DFT results

Formula & Symmetry & Case & measured & Method & Theoretical E$_g$ (direct) [eV] \\
\hline
ordered Sc$_{0.5}$Al$_{0.5}$N & #115 & +2% biaxial (001) strain at constant perpendicular cell length & - & DFT-r2SCAN & 3.347 \\
antifluorite sodium sulphide & #225 & P = 3 GPa & - & GW (G0W0 from PBE) & 4.597 \\
MgZn$_2$O$_3$ & #119 & +1.5% axial strain in the [001] direction & MgZn2O3 (alloy, P63mc): band gap 3.99 eV (film, optical transmission) & PBE+D3(BJ) & 1.566 \\
YGaN$_2$ & #115 & P = 2.5 GPa & - & DFT-r2SCAN & 2.203 \\